Calculated properties

Calculations on lutetium oxide chloride (LuOCl) (space group P4/nmm) with r2SCAN+D4 yield a volume of 15.9 Å³ per atom.

Calculations on alpha-stannous selenide (space group Pnma) with DFT-r2SCAN yield a volume of 28.3 Å³ per atom. Measurements on SnSe (Fm-3m) find a volume of 27.27 Å³/atom (diffraction).

Calculations on La6 Sb1 Sn1 (space group Fm-3m) with DFT-PBE yield a volume of 31.8 Å³ per atom.

With DFT-r2SCAN, we obtain for Ca5 Se1 Sr1 (space group R3m) a volume of 40.8 Å³ per atom.

With r2SCAN+rVV10, we obtain for K2Ba2Pt (space group P3m1) a volume of 54.9 Å³ per atom.

Calculations on C1 I1 Y1 (space group C2/m) with r2SCAN+rVV10 yield a volume of 24.5 Å³ per atom. In experiments on C1 I1 Y1 (C2/m), the volume is 24.03 Å³/atom (diffraction).

With DFT-r2SCAN, we obtain for LaOCl (space group R-3m) a volume of 23.5 Å³ per atom. Experiment gives LaOCl (P4/nmm) a volume of 19.47 Å³/atom (293 K, diffraction).

Calculations on Cr2NbN3 (space group P-6m2) with DFT-r2SCAN yield a volume of 9.5 Å³ per atom.

With DFT-r2SCAN, we obtain for Au1 Sb8 (space group P-3m1) a volume of 29.0 Å³ per atom.

Calculations on potassium iododichloride (KICl2) (space group P63/mmc) with DFT-r2SCAN yield a volume of 40.6 Å³ per atom. In experiments on KICl2 (P21/c), the volume is 33.47 Å³/atom (diffraction).

Calculations on Li2 Ni3 Si4 (space group P-3m1) with DFT-r2SCAN yield a volume of 13.2 Å³ per atom.

With r2SCAN+rVV10, we obtain for As4 Ca3 In2 (space group Pnnm) a volume of 25.5 Å³ per atom.